DFT results

compound & symmetry & functional & result & measured \\
\hline
cubic Ga$_{2}$SiF$_{6}$ & Fm$\bar{3}$m & DFT-r2SCAN & EFG tensor eigenvalue V$_{zz}$ for Ga 0.00 ×10²¹ V/m²; EFG tensor eigenvalue V$_{zz}$ for Si 0.00 ×10²¹ V/m²; EFG tensor eigenvalue V$_{zz}$ for F 10.0 ×10²¹ V/m²; F-site field-gradient asymmetry parameter 0.00 & - \\
monoclinic trichloroethane & P2$_{1}$/c & r²SCAN+rVV10 & V/N 14.9 Å³/atom & volume 15.61 Å³/atom (100 K, diffraction) \\
monoclinic La$_{4}$Sb$_{3}$S & P2/c & r²SCAN+rVV10 & resistivity–mean free path product along the worst axis 35.6 ×10⁻¹⁶ Ω m² & - \\
Rb3Ba2UTe6 & C2/m & r²SCAN+rVV10 & electron effective mass along a direction 2° from [100] 2.3 mₑ; effective electron mass in the b direction 8.3 mₑ; electron effective mass in a direction tilted 2 degrees from the perpendicular to the ab plane 18 mₑ & - \\
orthorhombic magnesium arsenate & Cmce & DFT-r2SCAN & electron DOS effective mass 0.41 mₑ; N$_{C}$ (300 K) 6.6e+18 cm⁻³; gap to the next-higher conduction band 1.82 eV; effective mass of holes 2.9 mₑ; density-of-states mass m$_{d}$* for holes 8.2 mₑ; effective density of states in the valence band at 300 K 5.9e+20 cm⁻³ & - \\
tetragonal TaAuZn$_{2}$ & P4/mmm & DFT-r2SCAN & imaginary part of the interband dielectric function at 3 eV 13; imaginary part of the interband dielectric function at 5 eV 9.1 & - \\
tetragonal YTa$_{2}$Ga$_{4}$ & I4/mmm & DFT-r2SCAN & DOS at E$_{F}$ 0.35 per eV per atom & - \\
monoclinic ScAu$_{5}$ & C2/m & DFT-r2SCAN & mean Sc Bader volume 10.1 Å³; mean Au Bader volume 19.4 Å³ & - \\
orthorhombic Mg$_{8}$Ga$_{2}$Al & Immm & DFT-r2SCAN & formation energy -0.06 eV/atom & - \\
Ca2PaH8 & Immm & DFT-r2SCAN & calculated energy gap 0.00 eV & - \\
La5Sn3I & P63/mcm & DFT-r2SCAN & EFG tensor eigenvalue V$_{zz}$ for Sn 8.22 ×10²¹ V/m²; Sn-site field-gradient asymmetry parameter 0.11; EFG tensor eigenvalue V$_{zz}$ for I -6.63 ×10²¹ V/m²; I-site field-gradient asymmetry parameter 0.00; magnitude of e²qQ/h at the I site 110 MHz; maximum iodine nuclear quadrupole resonance (NQR) frequency 33.1 MHz & - \\
monoclinic Sr$_{2}$GeS$_{8}$O$_{28}$ & P2$_{1}$/c & r²SCAN shifted to the HSE06 gap & direct-transition absorption onset at α = 1 × 10⁴ cm⁻¹ 6.55 eV; calculated absorption threshold measured from the band-gap energy 0.81 eV; direct-transition absorption onset at α = 10 × 10⁴ cm⁻¹ 7.97 eV; α at 589 nm (direct transitions only) 0.00 per μm; ideal solar cell efficiency η (thickness L = 0.5 μm, direct absorption) 0.0 % & - \\